Computed values

r²SCAN run on ilmenite sodium metaantimonate (R-3), (0001)-oriented surface finished: ionization potential = 5.63 eV
r²SCAN run on Cs5AgO2Te (P4/mmm), (101)-oriented surface finished: ionization potential = 2.01 eV
r²SCAN run on Na3BeH5 (I4/mcm), (100)-oriented surface finished: ionization potential = 4.37 eV
r²SCAN run on Y2MnCrO6 (P21/c), (21-1)-oriented surface finished: ionization potential = 4.78 eV
r²SCAN run on ZrGe2O6 (P-31m), (10-11)-oriented surface finished: ionization potential = 7.39 eV
r²SCAN run on NaCl-type manganese(II) telluride, (100)-oriented surface finished: ionization potential = 4.59 eV [measured: MnTe (P63mc): ionisation energy 5 eV (film, UPS work function plus XPS valence-band maximum)]
r²SCAN run on LiAlGeS4 (I-4), (110)-oriented surface finished: ionization potential = 6.86 eV
r²SCAN run on K3AuGe4 (Pmmn), (110)-oriented surface finished: ionization potential = 2.12 eV
r²SCAN run on CaFeSi2O6 hedenbergite, (110)-oriented surface finished: ionization potential = 3.85 eV
r²SCAN run on wurtzite cadmium(II) telluride, (11-20)-oriented surface finished: ionization potential = 5.57 eV [measured: CdTe (F-43m): ionisation energy 5.7 eV]
r²SCAN run on caesium peroxide (Immm), (011)-oriented surface finished: ionization potential = 1.63 eV
r²SCAN run on delafossite YCuO2 (R-3m), (01-12) surface finished: ionization potential = 4.57 eV
r2SCAN+rVV10 run on Rb2TeS4 (C2/m), (110) surface finished: ionization potential = 3.71 eV
r²SCAN run on NaInSn2 (P212121), (001)-oriented surface finished: ionization potential = 3.89 eV
r²SCAN run on TiVO3 (R3c), (11-20)-oriented surface finished: ionization potential = 4.27 eV
r²SCAN run on MgScCrS4 (Imma), (110)-oriented surface finished: ionization potential = 5.65 eV
r2SCAN+rVV10 run on AcBi3S6 (P21/m), (101)-oriented surface finished: ionization potential = 6.04 eV
r²SCAN run on YPS4 (I41/acd), (101) surface finished: ionization potential = 6.25 eV
r2SCAN+rVV10 run on C7H2N2S2F3 (P-1), (111)-oriented surface finished: ionization potential = 5.04 eV
r²SCAN run on wolframite-type magnesium tungsten oxide, (010)-oriented surface finished: ionization potential = 7.31 eV
r²SCAN run on SrCoRuO5 (C2/c), (100)-oriented surface finished: ionization potential = 5.20 eV
r2SCAN+rVV10 run on SrCaMgP2 (Cmc21), (130)-oriented surface finished: ionization potential = 3.29 eV
r2SCAN+rVV10 run on RbNa2P (Fm-3m), (111)-oriented surface finished: ionization potential = 1.78 eV
r²SCAN run on Lu6Ge4O17 (P2/c), (10-2) surface finished: ionization potential = 6.66 eV